Simulation summary

C6F6 [P21/c] was studied in rev-vdW-DF2 (remark: doubtful: the pseudopotential, basis or grid may have caused an error), where its conduction-band effective mass equals 1.12 m_e.
Within mBJ, triclinic BaSc₂Se₄O₁₂ [#2] (remark: doubtful) is found to have a conduction-band effective mass of 1.87 m_e.
monoclinic InCu₃Se₂ [#12] was studied in DFT (r2SCAN) (remark: doubtful: the gap is so narrow that the bands may be inverted), where its conduction-band effective mass equals 0.36 m_e.
triclinic C₂₂H₁₂Se₂ [#1] was studied in HSE06+D3(BJ) (remark: doubtful), where its conduction-band effective mass equals 1.90 m_e.
Within DFT (r2SCAN), Zn5In2S8 [I-4m2] (+1.6% uniaxial strain along [110]) is found to have a conduction-band effective mass of 0.20 m_e.
Within hybrid DFT (HSE06), orthorhombic MgZn₅S₆ [#21] ([001] axis strained uniaxially by -3%) is found to have a conduction-band effective mass of 0.21 m_e.
Within DFT (r2SCAN), AuInGeSe2S2 [C2] is found to have a conduction-band effective mass of 0.16 m_e.
monoclinic C₄H₄O₂ [#4] (pressurized to 1 GPa) was studied in DFT (LDA), where its conduction-band effective mass equals 1.75 m_e.
monoclinic HgMoO₄ (mercury(II) molybdate) [#13] was studied in DFT (PBEsol), where its conduction-band effective mass equals 0.89 m_e.
Within DFT (PBEsol), Cu2TiSe2Te [Imm2] (+1.5% biaxial strain in the (001) plane) (remark: doubtful: the gap is so narrow that the bands may be inverted) is found to have a conduction-band effective mass of 2.57 m_e.
Within TASK, cubic BaSr₃O₄ [#221] is found to have a conduction-band effective mass of 0.52 m_e.
monoclinic C₁₈H₁₄N₂S₄ [#14] (biaxially strained by -0.5% in the (100) plane) was studied in HSE06+D3(BJ) (remark: doubtful), where its conduction-band effective mass equals 2.69 m_e.
Within r2SCAN+SOC, monoclinic Hf₄Se₂TeS₅ [#8] is found to have a conduction-band effective mass of 0.42 m_e.
Within r2SCAN+D3(BJ), triclinic C₇H₆N₄O [#2] (remark: doubtful) is found to have a conduction-band effective mass of 5.41 m_e.
monoclinic CaZn₅Se₆ [#12] was studied in DFT (r2SCAN), where its conduction-band effective mass equals 0.49 m_e.
Within r2SCAN+D3(BJ), tetragonal MgSn₂O₃ [#99] is found to have a conduction-band effective mass of 0.80 m_e.
Within DFT (r2SCAN), monoclinic SrTi₃O₇ [#11] ([100] axis strained uniaxially by +2%) is found to have a conduction-band effective mass of 1.64 m_e.
Within r2SCAN+D3(BJ), triclinic C₂₆H₁₈Se₂ [#2] (pressurized to 2 GPa) (remark: doubtful: two programs disagree under rVV10) is found to have a conduction-band effective mass of 5.57 m_e.
SnMgSeTe [P63mc] was studied in AK13 (remark: doubtful), where its conduction-band effective mass equals 0.50 m_e.
monoclinic SiF₄ (tetrafluorosilane) [#15] (lattice fixed to that of GeF₄) was studied in DFT (r2SCAN), where its conduction-band effective mass equals 0.63 m_e.
monoclinic MgAgGaTe₃ [#8] was studied in DFT (PBEsol) (remark: doubtful: the gap is so narrow that the bands may be inverted), where its conduction-band effective mass equals 0.07 m_e.
Within HSE06+D3, monoclinic In₂Te₂ClBr [#8] is found to have a conduction-band effective mass of 0.36 m_e.
monoclinic C₄H₇BrINTe₂ [#9] (pressurized to 9 GPa) was studied in MS-B86bl, where its conduction-band effective mass equals 1.40 m_e.
trigonal Ba₃SrNb₂O₉ [#164] ([112̄0] axis strained uniaxially by -1.2%) was studied in DFT (r2SCAN) (remark: doubtful: the result may have an error that comes from the set-up or the analysis), where its conduction-band effective mass equals 0.83 m_e.
Within TASK, orthorhombic CN [#58] (pressurized to 16 GPa) (remark: doubtful: the k-points may have missed a band edge, or a crossing of bands) is found to have a conduction-band effective mass of 0.86 m_e.
Within DFT (r2SCAN), wurtzite zinc(II) selenide [#186] ([112̄0] axis strained uniaxially by +1.5%) is found to have a conduction-band effective mass of 0.13 m_e. As measured, unstrained ZnSe (F-43m) has an electron mass of 0.13 m_e.
trigonal Sn₄GeS₄Se₆ [#156] was studied in DFT (r2SCAN) (remark: doubtful: the gap is so narrow that the bands may be inverted), where its conduction-band effective mass equals 0.53 m_e.
AlPGeS [P3m1] was studied in LDA (VWN), where its conduction-band effective mass equals 0.51 m_e.
tetragonal Zn₂SnSiP₄ [#82] was studied in SCAN+rVV10, where its conduction-band effective mass equals 0.40 m_e.
triclinic C₂₂H₂₄S₂ [#2] was studied in r2SCAN+rVV10 (remark: doubtful: the result may owe much to the strain of another method's geometry), where its conduction-band effective mass equals 4.26 m_e.
Within DFT (LDA), triclinic C₉H₆AuClN₃PS₃ [#2] (remark: doubtful) is found to have a conduction-band effective mass of 6.05 m_e.
Zn3STe2 [P1] was studied in WC, where its conduction-band effective mass equals 0.08 m_e.